Simulation summary

## W₄Te₅S₃ (Cm, no. 8)
r2SCAN+rVV10 results
average distance between S and its 3 nearest neighbours: 2.416 Å
average distance between Te and its 3 nearest neighbours: 2.721 Å

## AuCuF₆(11-20) (R-3, no. 148), thickness t = 10.6 Å
r2SCAN results
VBM depth below vacuum: 8.88 eV

## Nb₃WMo₂ (Cm, no. 8)
PBEsol results
Debye temperature Θ_D from the average sound velocity: 384.0 K

## Ba₂Cu₃O₅ (Immm, no. 71)
LDA results
electronic density of states near the Fermi level (within about 0.2 eV): 0.317 states/eV per atom

## Ga₂PBi (I-42d, no. 122), neutral antisite P on the Bi sublattice (P_Bi), supercell size: 32 atoms, reference: pure elements
N12 results
remark: doubtful: it includes the strain energy of another functional's geometry
E_f: -0.43 eV

## V₂Fe₃Pt₃ (Pmmm, no. 47), neutral antisite Pt on the vanadium sublattice (Pt_V), 32-site supercell
BEEF-vdW results
remark: doubtful
electronic density of states near the Fermi level (within about 0.4 eV): 0.787 states/eV per atom
spin polarisation of the electronic states near the Fermi level: -68.45 %
net magnetic moment of the simulation cell (spin only): 19.08 μB
largest atomic spin magnetic moment: 2.736 μB

## Fr₂Li₂ZnHgSe₄ (C222, no. 21)
TASK results
harmonic mean of the directional hole effective masses: 0.612 m0

## MoRu₂(0001) (P6₃/mmc, no. 194), thickness t = 13.0 Å
HSEsol results
remark: doubtful: it includes the strain energy of another functional's geometry
surface energy per unit area: 2.34 J/m2

## PdAg₂F₆ (P-31m, no. 162), neutral vacant F site (Va_F), supercell size: 27 atoms, reference: pure elements
PBEsol results
E_f: 2.75 eV

## Zr₈NO₃ (C2/m, no. 12)
rMS-RPBEl results
electronic density of states near the Fermi level (within about 0.4 eV): 0.458 states/eV per atom

## α-silver metavanadate (C2/c, no. 15)
r2SCAN results
lattice parameter a: 10.73 Å
unit-cell parameter b: 9.963 Å
c-axis length: 5.773 Å
ρ_calc: 4.760 g/cm³
average distance from each atom to its closest neighbor: 1.807 Å
interaxial angle β in the conventional cell: 110.8 °
measured: a = 10.437, b = 9.897, c = 5.532 Å (X-ray diffraction, on the paper's own axes); AgVO3 (orthorhombic): density = 5200 kg/m³

## Ru₄CuAl₅ (P4/m, no. 83)
PBEsol results
E_f: -0.64 eV atom⁻¹

## BaSrGe₃ (C2/c, no. 15), Al substituting for Ge (Al_Ge) (site 2 of 3), on 1 of 18 sublattice sites
PBEsol results
energy of substitution: -0.01 eV

## Fe3Al4 (C2/m), Sn substituting for Al (10-fold site), 8.33% Sn
PBEsol+DMFT results
maximum PM-phase persistent d-shell moment: 1.506 μB
maximum instantaneous local moment of a d shell: 2.120 μB

## Hf3Zr2CN4 (R3m), neutral Hf vacancy (site 3 of 3), 30-atom cell
HSE06 results
electronic density of states near the Fermi level (within about 0.4 eV): 0.178 states/eV per atom

## Hf₆RhSn₂ (P-62m, no. 189)
SCAN results
electronic density of states near the Fermi level (within about 0.4 eV): 0.789 states/eV per atom